Formula & Space group & Case & Theory & Computed smallest direct gap [eV] & experimental value \\
\hline
cubic NO$_{2}$ (nitrogen(IV) oxide) & #204 & at 3 GPa & DD-RSH-CAM & 7.359 & - \\
tetragonal MgO$_{2}$Sr & #141 & - & r2SCAN meta-GGA & 4.103 & - \\
tetragonal Cl$_{2}$F$_{2}$InK & #123 & - & PBEsol+D3 & 3.242 & - \\
rhombohedral As$_{3}$S$_{6}$Sc & #160 & - & r2SCAN+D3(BJ) & 1.221 & - \\
Sr2HfSnO6 & C2/m & - & HSE06 hybrid DFT & 5.970 & - \\
monoclinic BiC$_{2}$O$_{3}$ & #12 & -1.6% biaxial strain in the (100) plane & evGW@r2SCAN & 4.927 & - \\
rhombohedral CaO$_{6}$Sc$_{2}$Zr & #148 & - & PBEsol+U & 4.402 & - \\
cubic FNa$_{3}$O$_{4}$Se & #215 & - & B3PW91 & 6.695 & - \\
monoclinic C$_{2}$NaSe$_{2}$ & #12 & - & AM05 & 1.176 & - \\
monoclinic MgNb$_{2}$O$_{6}$ (magnesium metaniobate) & #14 & - & HSE06 hybrid DFT & 4.503 & MgNb2O6 (Pbcn): optical gap = 4.2 eV (single crystal, 15 K, optical absorption edge) \\
rhombohedral B$_{2}$CaIn$_{2}$O$_{7}$ & #155 & at 2 GPa & HSE06 hybrid DFT & 4.424 & - \\
cubic ZnO (zinc monoxide) & #216 & +1.6% biaxial strain in the (110) plane, other dimensions held & r2SCAN0 & 3.274 & unstrained ZnO (zinc blende, F-43m): band gap = 3.27 eV \\